We ran r²SCAN+D3 on rhombohedral Bi<sub>2</sub>Te<sub>3</sub> and found that its elastic tensor component C<sub>33</sub> is 31.5 GPa, its elastic tensor component C<sub>44</sub> is 19.0 GPa and its elastic tensor component C<sub>66</sub> is 25.6 GPa. Measurements on it find a C33 of 52 GPa (Brillouin scattering near the c axis), a C44 of 25 GPa (Brillouin scattering near the c axis) and a C66 of 23.35 GPa (single crystal, 300 K, sound velocity).
When HfPbO<sub>3</sub> (Pbam) is calculated with PBE+D3, the incompressibility is 129 GPa. When it is measured, the bulk modulus is 142 GPa (orthorhombic perovskite).
We ran HSEsol on vacancy-ordered double perovskite Rb<sub>2</sub>TeBr<sub>6</sub> (Fm-3m) and found that its calculated direct band gap is 2.79 eV.
We ran HSE06 on 2H-AlN and found that its calculated direct band gap is 5.62 eV. As measured, it has a band gap of 6.2 eV (wurtzite, 300 K, direct).
When orthorhombic NbAgO<sub>3</sub> (Pbcm) is calculated with r²SCAN+D3, the ΔH<sub>f</sub> is -2.1 eV per atom.
When Au<sub>3</sub>Ho (Pmmn) is calculated with r²SCAN+D3, the unit cell dimension a is 4.963 Å, the b-axis length is 6.065 Å and the lattice parameter c is 5.079 Å. Experimentally, Au3Ho (Pmmn) has a = 4.966, b = 6.06, c = 5.086 Å (diffraction, on the paper's own axes).
When InCsTe<sub>2</sub> (C2/c) is calculated with RPBE, the unit cell dimension a is 13.023 Å, the b-axis length is 13.024 Å, the lattice parameter c is 18.955 Å and the ∠(a, c) is 99.92 degrees.
When KF (Fm-3m) is calculated with revPBE (remark: of the electrons alone, at long wavelengths), the n is 1.37 and the n<sub>max</sub> − n<sub>min</sub> is 0.000. Experimentally, KF (Fm-3m) has a refractive index of 1.344 (cubic, at 5000 nm).